DFT results

According to PET-OMat-S (machine-learned potential), HfZr2N3 (space group Cmcm) has a volume of 12.0 Å^3/atom. According to DFT-PBEsol, orthorhombic ordered Mn$_2$In$_{0.5}$Al$_{0.5}$B$_2$ (space group Cmmm, no. 65) (collinear AFM, moments changing sign from one (001) plane to the next) has a volume of 9.6 Å^3/atom. At the optB88-vdW level, monoclinic MgAg$_2$ (space group C2/c, no. 15) shows a volume of 18.4 Å^3/atom. At the PET-OMat-S (machine-learned potential) level, rhombohedral CdMnSeTe (space group R3m, no. 160) (remark: not the ground state) shows a volume of 30.7 Å^3/atom. At the DFT-PBEsol level, tetragonal RhCuAl$_4$ (space group I422, no. 97) (+1% strain applied along the [001] axis) shows a volume of 15.0 Å^3/atom. At the MACE-MPA-0 (machine-learned potential) level, Pb2ZrSnO6 (space group P4/mmm) shows a volume of 14.4 Å^3/atom. Experimentally, Mo (Im-3m) has a volume of 15.59 Å³/atom (diffraction). At the DFT (LDA) level, Mo (space group I4/mmm) shows a volume of 15.3 Å^3/atom. In experiments on Cu (Fm-3m), the volume is 11.81 Å³/atom (diffraction). According to PET-OMat-S (machine-learned potential), Cu (space group Fm-3m) has a volume of 11.8 Å^3/atom. At the r2SCAN+D4 level, GaSb-I shows a volume of 28.5 Å^3/atom. At the DFT (r2SCAN) level, trigonal ordered Cd$_{0.5}$Zn$_{0.5}$S$_{0.5}$Se$_{0.5}$ (space group P3m1, no. 156) (+1.5% equibiaxial strain in (0001)) shows a volume of 24.5 Å^3/atom. According to DFT-PBEsol, monoclinic In$_6$AlAs$_5$Sb$_2$ (space group Cm, no. 8) (+0.5% strain applied along the [010] axis) has a volume of 29.2 Å^3/atom. At the GFN1-xTB (tight binding) level, ZrTi3O8 (space group P-4m2) (-3% uniaxial strain along [001]) shows a volume of 10.8 Å^3/atom. According to DFT (LDA), hexagonal ordered Ti$_{0.5}$Zr$_{0.5}$N (space group P$\bar{6}$m2, no. 187) (+1% equibiaxial strain in (10$\bar{1}$0)) has a volume of 10.5 Å^3/atom. According to DFT (r2SCAN), YAgTe2 (space group P-421m) has a volume of 29.9 Å^3/atom. When Ru (P63/mmc) is measured, the volume is 13.55 Å³/atom (diffraction). According to PET-OMAD-S (machine-learned potential), Ru (space group Im-3m) has a volume of 13.7 Å^3/atom. Experiment gives CuCl2 (C2/m) a volume of 21.92 Å³/atom (diffraction). According to r2SCAN+D3(BJ), tetragonal CuCl$_2$ (space group P4/mmm, no. 123) has a volume of 24.8 Å^3/atom. According to PET-MAD-S 1.6+D3(BJ) (machine-learned potential), rhombohedral ordered HgSe$_{0.5}$Te$_{0.5}$ (space group R3m, no. 160) has a volume of 32.0 Å^3/atom. At the DFT-PBE level, monoclinic Mo$_3$FeN$_4$ (space group P2/m, no. 10) (+3% strain applied along the [010] axis) shows a volume of 10.0 Å^3/atom. According to DFT (LDA), Na2H2OS (space group Pm) has a volume of 12.9 Å^3/atom. Experiment gives unstrained CaB6 (Pm-3m) a volume of 10.21 Å³/atom (diffraction). At the r2SCAN+rVV10 level, cubic CaB$_6$ (space group Pm$\bar{3}$m, no. 221) (+2.4% equibiaxial strain in (110)) shows a volume of 10.4 Å^3/atom. Measurements on NiZn (Pm-3m) find a volume of 12.30 Å³/atom (diffraction). At the DFT (r2SCAN) level, β-NiZn (space group Pm$\bar{3}$m, no. 221) shows a volume of 11.6 Å^3/atom. At the GFN1-xTB (tight binding) level, Ge3C (space group P3m1) shows a volume of 18.4 Å^3/atom. At the rev-vdW-DF2 level, trigonal MgGeN$_2$ (space group P3m1, no. 156) shows a volume of 12.1 Å^3/atom. At the SevenNet-0 (machine-learned potential) level, monoclinic PdNi$_3$Ge$_4$ (space group Pm, no. 6) (-1% strain applied along the [100] axis) shows a volume of 14.4 Å^3/atom. At the PET-OMat-S (machine-learned potential) level, tetragonal Y$_2$Sc$_3$N$_5$ (space group I4/mmm, no. 139) shows a volume of 12.9 Å^3/atom. According to DFT-PBE, monoclinic GaAl$_2$As$_3$ (space group Cm, no. 8) (Cm chemical order, 44% hetero-pairs) has a volume of 23.7 Å^3/atom. At the PBE+D3(BJ) level, orthorhombic NbW$_3$S$_8$ (space group Pmm2, no. 25) shows a volume of 17.7 Å^3/atom. At the DFT-PBE level, AuFeOTe (space group Cmme) shows a volume of 19.3 Å^3/atom. At the DFT (r2SCAN) level, CuIn5S4Se4 (space group Cmm2) shows a volume of 26.5 Å^3/atom. According to SevenNet-0 (machine-learned potential), tetragonal InGa$_2$P$_3$ (space group I$\bar{4}$m2, no. 119) has a volume of 22.5 Å^3/atom. At the PBE+U level, SrVGe2O7 (space group Cmcm) shows a volume of 14.4 Å^3/atom. According to DFT-PBEsol, monoclinic ZrNbMo$_2$N$_4$ (space group P2/m, no. 10) (-1.5% equibiaxial strain in (001)) has a volume of 10.3 Å^3/atom.